Computed values

At the DFT (r2SCAN) level, orthorhombic Al$_{2}$GeO$_{5}$ (Cmcm) shows a calculated electronic band gap of 4.88 eV.
At the r2SCAN+rVV10 level, cubic HgCd$_{7}$Te$_{8}$ (F$\bar{4}$3m) shows a crystallographic density D$_{x}$ of 6.01 g/cm³, an E$_{hull}$ (compound itself excluded from the hull) of 2 meV/atom and an E$_{coh}$ of 2.33 eV/atom.
According to DFT (PBEsol), monoclinic Ba$_{2}$Pd$_{9}$Sb$_{3}$ (C2/c) has an incompressibility of 92 GPa.
According to r2SCAN+rVV10, omeiite (OsAs$_{2}$) has an average volume per atom of 16.9 Å³/atom. Measurements on OsAs2 (Pnnm) find a volume of 16.66 Å³/atom (298 K, diffraction).
At the DFT (r2SCAN) level, tetragonal ZrTi$_{4}$C$_{5}$ (I4/m) shows a crystallographic density D$_{x}$ of 5.29 g/cm³, an E$_{hull}$ (compound itself excluded from the hull) of 58 meV/atom, an E$_{coh}$ of 7.18 eV/atom and a density of states at the Fermi level of 0.13 per eV per atom.
According to DFT (r2SCAN), $\mathrm{S_{i}}$ in orthorhombic HfGe (Pnma) has an E$_{b}$ of one added S atom of -2.35 eV, an excess volume of the cell with one added S atom over the pristine cell of 23.6 Å³ and a change in total magnetic moment of the cell on adding one S atom of 0.00 Bohr magnetons.
According to DFT (r2SCAN), tetragonal Pd$_{5}$HgSb(211) (P4/mmm) has a WF of 4.60 eV.
According to DFT (r2SCAN), rhombohedral YMgCu$_{10}$(11$\bar{2}$0) (R3m) has a WF of 3.91 eV.
At the DFT (r2SCAN) level, cubic AgNb$_{31}$N$_{32}$ (Pm$\bar{3}$m) shows a magnetic moment per atom of 0.00 μB/atom.
At the hybrid DFT (HSE06) level, rhombohedral ZnInAsSe (R3m) shows a calculated direct band gap of 1.02 eV and a calculated band-gap energy (incl. SOC) of 0.89 eV.
According to DFT (r2SCAN), BaZn2(PO4)2 (P21/c) has an average volume per atom of 14.8 Å³/atom. Experimentally, BaZn2(PO4)2 (P21/c) has a volume of 14.78 Å³/atom (diffraction).
According to r2SCAN+rVV10, monoclinic Sr$_{7}$W$_{4}$O$_{19}$ (C2/m) has an incompressibility of 120 GPa.
According to hybrid DFT (HSE06), BaInSnH (P3m1) has a magnetic moment per atom of 0.00 μB/atom.
At the DFT (r2SCAN) level, Rb2HgO2 (I4/mmm) shows a modulus of rigidity of 13 GPa and a Young's modulus of 33 GPa.
According to DFT (r2SCAN), orthorhombic Ca$_{3}$Zn$_{2}$Ge$_{3}$(041) (Cmcm) has a surface energy per unit area of 0.77 J m-2.
According to hybrid DFT (HSE06), tetragonal Au$_{2}$GaBS$_{4}$ (I$\bar{4}$) has a magnetic moment per atom of 0.00 μB/atom.